Task: estimate the r2SCAN+rVV10 result for Ti$_3$B$_4$(001)/YNiBi(110) (remark: this method failed a lab check: work of separation).
Answer: work of separation 2.35 J/m²

Q: What does r2SCAN+rVV10 give for nickel monoaluminide (110) deposited on bixbyite-structured scandium oxide (110) (remark: this method failed a lab check: a work of adhesion's change between two substrates)?
A: The work of separation is 1.11 J/m², the W$_{ad}$ (capped at 2γ_metal) is 1.11 J/m² and the Young–Dupré contact angle is 117 deg.

Experiment gives TiRu (Pm-3m) a formation enthalpy of -154 kJ/mol, or -0.798 eV per atom (by calorimetry).
Task: estimate the DFT-r2SCAN result for TiRu (space group #187) (non-spin-polarized).
Answer: ΔE$_f$ 0.02 eV per atom

Task: estimate the r2SCAN+rVV10 with HSE06 band edges result for cobalt disilicide (111)/1L-phosphorene (remark: the sheet didn't stay whole; this method failed a lab check: a barrier's change between two contacts, against spectra).
Answer: barrier height Φ$_{Bn}$ 0.561 eV and barrier height Φ$_{Bp}$ 0.956 eV

Q: What does r2SCAN+rVV10 give for niobium(110) deposited on fluorite-structured thorium dioxide (111) (remark: this method failed a lab check: a work of adhesion's change between two substrates)?
A: The work of separation is 1.52 J/m², the W$_{ad}$ (capped at 2γ_metal) is 1.52 J/m² and the Young–Dupré contact angle is 113 deg.

Task: estimate the r2SCAN+rVV10 result for I4/mcm Ta2Ni(101) on C2/m NbSb2(10-1).
Answer: work of separation 2.84 J/m², smallest cross-interface atomic separation 2.47 Å and interfacial contact potential -0.386 eV

Q: What does r2SCAN+rVV10 give for Nb$_2$B$_3$(010)/ditellurium pentoxide (001)?
A: The smallest cross-interface atomic separation is 1.92 Å and the interface dipole is -2.36 eV.

Task: estimate the r2SCAN+rVV10 result for ScAlN$_2$(010) [wurtzite (10-10)]/barium peroxide (001).
Answer: work of separation 1.29 J/m², smallest cross-interface atomic separation 1.51 Å and interface dipole 0.177 eV

Task: estimate the r2SCAN+rVV10 result for sodium(110)/LiTl(110).
Answer: work of separation 0.818 J/m², smallest cross-interface atomic separation 2.89 Å and interfacial contact potential -0.671 eV

Q: What does r2SCAN+rVV10 with HSE06 band edges give for the VRh$_3$(111)/SrGeTeO$_6$(11$\bar{2}$0) interface (remark: this method failed a lab check: a barrier's change between two metals on one substrate)?
A: The barrier height Φ$_{Bn}$ is 1.44 eV and the barrier height Φ$_{Bp}$ is 3.81 eV.

Task: estimate the r2SCAN+rVV10 with HSE06 band edges result for MgAl$_2$C$_2$(0001) on a RbLaSe$_2$(0001) substrate.
Answer: valence band offset of MgAl$_2$C$_2$ with respect to RbLaSe$_2$ -1.38 eV and conduction band offset of MgAl$_2$C$_2$ with respect to RbLaSe$_2$ -1.72 eV

Q: What does r2SCAN+rVV10 with HSE06 band edges give for Cmc21 Ag2GeS3(010) on P3121 BaZnO2(10-10)?
A: The valence band offset of Ag$_2$GeS$_3$ with respect to BaZnO$_2$ is 0.440 eV and the conduction band offset of Ag$_2$GeS$_3$ with respect to BaZnO$_2$ is -1.92 eV.

Task: estimate the DFT-PBEsol result for MoFeP (space group #62).
Answer: shear modulus 133 GPa and Young's modulus 347 GPa

Task: estimate the r2SCAN+rVV10 result for F-43m BN(110) on P4/ncc Sr3SiO5(101).
Answer: work of separation 1.45 J/m², smallest cross-interface atomic separation 1.41 Å and interface dipole 2.17 eV

Q: What does r2SCAN+rVV10 with HSE06 band edges give for antimony telluride (0001) on an aluminum nitride (11$\bar{2}$0) substrate?
A: The valence band offset of Sb$_2$Te$_3$ with respect to AlN is 1.55 eV and the conduction band offset of Sb$_2$Te$_3$ with respect to AlN is -3.89 eV.

Q: What does r2SCAN+rVV10 give for indium monotelluride (111)/AuZn(111)?
A: The work of separation is 1.48 J/m², the smallest cross-interface atomic separation is 2.86 Å and the interfacial contact potential is -0.512 eV.

Q: What does DFT-r2SCAN give for Rb$_2$Np$_3$Te$_6$ (space group #12)?
A: The magnetic moment per atom is 1.00 μB/atom.

Q: What does r2SCAN+rVV10 give for I41/amd Sn(110) on Pmmn Ag3Sn(001), fit 4?
A: The work of separation is 1.18 J/m², the smallest cross-interface atomic separation is 2.75 Å and the interfacial contact potential is 0.0867 eV.

Q: What does DFT-r2SCAN give for Pd on CdSe(10-10)?
A: The areal energy density of the interface is 0.496 J/m².

Task: estimate the r2SCAN+rVV10 result for Hf$_5$Al$_3$N(10$\bar{1}$0)/aluminum(110).
Answer: work of separation 2.79 J/m², smallest cross-interface atomic separation 2.61 Å and interfacial contact potential 0.495 eV

Q: What does r2SCAN+rVV10 give for indium(110)/manganese telluride (10$\bar{1}$0) (remark: this method failed a lab check: work of separation)?
A: The work of separation is 0.662 J/m².

Q: What does r2SCAN+rVV10 with HSE06 band edges give for lanthanum fluorosulfide (001) on a RbLaSe$_2$(10$\bar{1}$4) substrate?
A: The valence band offset of LaSF with respect to RbLaSe$_2$ is -1.34 eV and the conduction band offset of LaSF with respect to RbLaSe$_2$ is -1.85 eV.

Task: estimate the r2SCAN+rVV10 with HSE06 band edges result for the scandium antimonide (100)/hexagonal copper aluminum oxide (10$\bar{1}$0) interface (remark: this method failed a lab check: a barrier's change between two metals on one substrate).
Answer: barrier height Φ$_{Bn}$ 0.960 eV and barrier height Φ$_{Bp}$ 2.54 eV

Q: What does r2SCAN+rVV10 give for P21/c HfO2(11-1) on P42/mnm SnO2(110)?
A: The work of separation is 2.37 J/m², the smallest cross-interface atomic separation is 2.04 Å and the interface dipole is -0.729 eV.

Task: estimate the r2SCAN+rVV10 result for copper(111)/barium germanate (001).
Answer: smallest cross-interface atomic separation 2.03 Å and interface dipole 2.10 eV

Task: estimate the r2SCAN+rVV10 result for Na(110) on TiAl-ended Ti3AlN(001) (antiperovskite structure).
Answer: work of separation 1.09 J/m², W$_{ad}$ (capped at 2γ_metal) 0.526 J/m², Young–Dupré contact angle 0 deg and film–substrate separation 2.84 Å

Q: What does DFT-r2SCAN give for ZrCuSi2 (space group P4/nmm)?
A: The V/N is 15.5 Å3/atom.

Q: What does r2SCAN+rVV10 give for Cd$_4$SeS$_3$ (space group #31)?
A: The W$_{ad}$ on Ag(001) (r²SCAN+rVV10) is 0.88 J/m².

Q: What does r2SCAN+rVV10 give for Pmn21 Cu2ZnSiS4(010) on P63/mmc MoTe2(0001)?
A: The work of separation is 0.354 J/m², the smallest cross-interface atomic separation is 2.83 Å and the interface dipole is 0.516 eV.

Q: What does r2SCAN+rVV10 give for silver(111) deposited on Li-terminated γ-LiAlO2-structured lithium aluminate (101)?
A: The film–substrate separation is 2.06 Å.

Task: estimate the r2SCAN+rVV10 result for AlInN$_2$(100) [wurtzite (11-20)]/cadmium fluoride (110).
Answer: work of separation 2.05 J/m², smallest cross-interface atomic separation 1.74 Å and interface dipole 1.58 eV

Task: estimate the r2SCAN+rVV10 with HSE06 band edges result for iron(110) deposited on titanium dioxide (101) (anatase type).
Answer: barrier height Φ$_{Bn}$ 0.142 eV